Simulation summary

rVV10 gives CS<sub>2</sub> (carbon disulfide) (No. 136) (under 1 GPa pressure) a lowest optical phonon at the zone centre (negative if imaginary) of 70.09 cm⁻¹.

PET-OMat-S (machine-learned potential) predicts that PuGa<sub>3</sub> (No. 221) has a bulk modulus of 64 GPa.

MACE-MPA-0 (machine-learned potential) gives AgAl7 (Fm-3m) a longitudinal speed of sound in a polycrystal of 5.508 km/s, a transverse speed of sound in a polycrystal of 2.455 km/s and an elastic Debye temperature of 323.4 K.

GFN1-xTB (tight binding) gives Bi<sub>2</sub>Te<sub>3</sub> (bismuth telluride) (No. 164) (under biaxial strain of -1% in the (0001) plane) a volume of 29.8 Å³ per atom. In experiments on unstrained Bi2Te3 (R-3m), the volume is 33.87 Å³/atom (diffraction).

TM predicts that Al3SbAs2 (P-3m1) (P-3m1 order with 17% unlike pairs) has a volume of 19.4 Å³ per atom.

vdW-DF2 gives HfPt2S2Se4 (P3m1) (at 1 GPa) a calculated band gap of 0.26 eV.

DD-RSH-CAM gives MgPbMo<sub>2</sub>O<sub>8</sub> (No. 82) a calculated band gap of 3.97 eV.

PET-OMat-S (machine-learned potential) predicts that HfCu<sub>4</sub>Zn (No. 216) (-1.5% strain applied along the [110] axis) has a volume of 13.6 Å³ per atom.

LDA predicts that BaMgAg<sub>2</sub>Ta<sub>2</sub>O<sub>8</sub> (No. 147) has a calculated band gap of 2.27 eV.

PBEsol gives TiNb3Co7Al (R3m) a density of 8.534 g/cm³, a mean distance to the nearest neighbour of 2.438 Å, a lattice constant a of 4.763 Å, a lattice constant c of 22.76 Å and a mean distance from the Al site to its 6 nearest neighbours of 2.373 Å.

MACE-MPA-0 (machine-learned potential) predicts that Mg3Hg3Se5Te (P3m1) has an energy of formation of -0.69 eV per atom.

r²SCAN predicts that Ti<sub>8</sub>SiC<sub>3</sub> (No. 166) (under biaxial strain of +2.4% in the (10-10) plane) has a volume of 15.4 Å³ per atom.